{"compound": "Ag2F", "space_group": "P-3m1", "system": "(10-10) surface, 12.5 Å film", "method": "LDA", "calculated energy band gap [eV]": 0.00, "experimental value": "bulk Ag2F (hexagonal, P-3m1): band gap 0 eV (a metal, no gap)"}
{"compound": "zinc-blende InAs", "space_group": "F-43m", "system": "(110) surface, 8.8 Å film", "method": "r2SCAN", "calculated energy band gap [eV]": 1.07, "experimental value": "bulk InAs (cubic, F-43m): band gap 0.36 eV (300 K)"}
{"compound": "(110) CaC2-type barium dioxide surface", "system": "d_slab = 16.0 Å", "method": "WC", "calculated energy band gap [eV]": 2.15}
{"compound": "monoclinic In2GaAlO6", "space_group": "Cm, monoclinic", "method": "r2SCAN+D4", "calculated energy band gap [eV]": 2.55}
{"compound": "GeSSe", "space_group": "P3m1", "system": "sheet, 1 layer", "method": "PBEsol0", "calculated energy band gap [eV]": 1.36}
{"compound": "γ-gallium(II) selenide", "system": "two-dimensional (2D) nanosheet, 2 layers thick", "method": "revPBE+D3(BJ)", "calculated energy band gap [eV]": 1.57, "experimental value": "GaSe (R3m): band gap 3.5 eV (film, doped, 1 layer, 77 K, Scanning tunnelling spectroscopy)"}
{"compound": "(010) orthorhombic GeSiO4 surface", "space_group": "Cmmm, orthorhombic", "system": "d_slab = 12.3 Å", "method": "PBEsol", "calculated energy band gap [eV]": 2.22}
{"compound": "tetragonal BaSrZr2O6", "space_group": "P4/mmm, tetragonal", "method": "AM05", "calculated energy band gap [eV]": 3.20}
{"compound": "(010) monoclinic TiMo2S4 surface", "space_group": "C2/m, monoclinic", "system": "d_slab = 4.7 Å", "method": "PBEsol", "calculated energy band gap [eV]": 0.00}
{"compound": "AlAs (aluminium arsenide)", "method": "WC", "calculated energy band gap [eV]": 1.39, "experimental value": "band gap 2.23 eV"}
{"compound": "orthorhombic BaBr2", "space_group": "Pnma", "system": "(001) surface, 9.9 Å film", "method": "PBEsol+D3(BJ)", "calculated energy band gap [eV]": 4.93}
{"compound": "orthorhombic NbO2 (niobium(IV) oxide)", "space_group": "Fddd, orthorhombic", "method": "PBE", "calculated energy band gap [eV]": 0.00, "experimental value": "NbO2 (I41/a): band gap 0.88 eV"}
{"compound": "tetragonal stannous oxide", "system": "two-dimensional (2D) nanosheet, 3 layers thick", "method": "LDA", "calculated energy band gap [eV]": 0.54, "experimental value": "SnO (P4/nmm): optical gap 4.2 eV (nanostructure, 1 layer, electron energy-loss onset)"}
{"compound": "4H-carborundum", "method": "BLYP", "calculated energy band gap [eV]": 2.54, "experimental value": "band gap 3.3 eV (4H)"}
{"compound": "(11-20) rhombohedral Al2AsSb surface", "space_group": "R3m, rhombohedral", "system": "d_slab = 8.4 Å", "method": "PBEsol", "calculated energy band gap [eV]": 0.80}
{"compound": "Al2NAs", "space_group": "P3m1", "method": "PBEsol", "calculated energy band gap [eV]": 0.00}
{"compound": "(11-20) hexagonal AlV surface", "space_group": "P-6m2, hexagonal", "system": "d_slab = 6.8 Å", "method": "PBE", "calculated energy band gap [eV]": 0.00}
{"compound": "(001) tetragonal Nb4CrN5 surface", "space_group": "I4/mmm, tetragonal", "system": "d_slab = 11.0 Å", "method": "vdW-DF-cx", "remark": "not the ground state", "calculated energy band gap [eV]": 0.00}
{"compound": "TaAl3", "system": "(100) film, about 8 Å thick, with Cu for the outermost Al", "method": "PBE", "calculated energy band gap [eV]": 0.00}
{"compound": "(10-10) trigonal Zn3Si2GeN6 surface", "space_group": "P31m, trigonal", "system": "d_slab = 14.0 Å", "method": "LDA", "calculated energy band gap [eV]": 0.51}
{"compound": "(11-20) rhombohedral NaNCO surface", "space_group": "R3m, rhombohedral", "system": "d_slab = 5.2 Å", "method": "LDA", "calculated energy band gap [eV]": 4.41}
{"compound": "YSc2InN4", "space_group": "I-4m2", "system": "(100) surface, 6.9 Å film", "method": "PBE", "calculated energy band gap [eV]": 0.89}
{"compound": "cubic Mn3Si (trimanganese silicide)", "space_group": "Fm-3m, cubic", "system": "(110) slab, d_slab = 7.9 Å", "method": "PBEsol", "calculated energy band gap [eV]": 0.00, "experimental value": "bulk Mn3Si (Fm-3m): band gap 0 eV (a metal, no gap)"}
{"compound": "tetragonal Si2CO2", "space_group": "I-4m2, tetragonal", "system": "two-dimensional (2D) nanosheet, 2 layers thick", "method": "HSE06@PBE", "calculated energy band gap [eV]": 3.95}
{"compound": "(100) tetragonal GaPSe4 surface", "space_group": "I-4, tetragonal", "system": "d_slab = 12.0 Å", "method": "revPBE", "calculated energy band gap [eV]": 1.32}
{"compound": "monoclinic BiSb3Te6", "space_group": "Cm, monoclinic", "system": "two-dimensional (2D) nanosheet, 2 layers thick", "method": "HSE06", "calculated energy band gap [eV]": 0.66, "experimental value": "bulk BiSb3Te6 (alloy, R-3m): band gap 0.17 eV (FTIR absorption edge)"}
{"compound": "rhombohedral IrPd", "space_group": "R-3m, rhombohedral", "method": "PBEsol", "calculated energy band gap [eV]": 0.00}
{"compound": "monoclinic KNaPt4Se3S3", "space_group": "Cm, monoclinic", "method": "WC", "calculated energy band gap [eV]": 0.95}
{"compound": "HfWO4", "space_group": "I-4m2", "system": "(100) surface, 4.0 Å film", "method": "vdW-DF-cx", "calculated energy band gap [eV]": 0.00}
{"compound": "Sn2Ge2Se2TeS", "space_group": "Pm", "method": "rVV10", "calculated energy band gap [eV]": 0.46}
{"compound": "ReCoP", "space_group": "Pnma", "system": "(010) surface, 3.8 Å film", "method": "PBEsol", "calculated energy band gap [eV]": 0.00}
{"compound": "ZnTe (zinc telluride)", "system": "(110) slab, d_slab = 15.0 Å", "method": "r2SCAN+D3(BJ)", "calculated energy band gap [eV]": 2.19, "experimental value": "bulk ZnTe (F-43m): band gap 2.3 eV (bulk)"}